MS2 predicts that TaWMo₂P₄ in Pmm2, #25 (remark: doubtful: it includes the strain energy of another functional's geometry) has a formation energy of -0.60 eV per atom.
GGA-PBE predicts that ordered In₀.₇₅Ga₀.₂₅As in Pm, #6 has a formation energy of -0.24 eV per atom.
WC predicts that HfGeO4 in P-4m2 has an electron effective mass of 0.25 electron masses.
GGA-PBEsol predicts that RhCd2 in P4/mmm (remark: without LO-TO splitting) has a highest zone-center phonon of 229 cm⁻¹.
GLLB-SC predicts that ScInN2 in Pna21 (remark: doubtful) has a hole mass (harmonic mean over directions) of 3.425 m_e.
r²SCAN predicts that R8 Si (under biaxial strain of -1% in the (0001) plane) has a volume of 18.0 Å³ per atom. Experimentally, unstrained Si (Fd-3m) has a volume of 20.02 Å³/atom (diffraction).
LDA predicts that KBiO₂ in R3̄m, #166 has a bulk modulus of 83 GPa.
GGA-PBE gives LiNbO₃ in C2/m, #12 (-0.8% uniaxial deformation along [100]) a calculated smallest direct gap of 3.726 eV. In the lab, unstrained LiNbO3 (R3c) shows a smallest direct gap of 4.0 eV (single crystal, 298 K, direct transition).
LDA predicts that SnVSeTe3 in P3m1 has a density of states within about 0.2 eV of the Fermi level of 0.627 states/eV per atom, a spin polarisation near the Fermi level of -6.91 % and a largest spin moment on one atom of 0.804 μB.
optB88-vdW predicts that AgLiTa₂O₆ in R3, #146 (at the lattice parameters of NaLiTa₂O₆) has a calculated band gap of 2.21 eV.
GFN1-xTB (tight binding) gives C in R3̄, #148 a volume of 5.4 Å³ per atom. In the lab, C (Fd-3m) shows a volume of 5.67 Å³/atom (323 K, diffraction).
PET-OMAD-S (machine-learned potential) predicts that Al4Sb3As in Amm2 (-0.8% biaxial strain in the (001) plane) (remark: without LO-TO splitting) has a highest zone-center phonon of 351 cm⁻¹.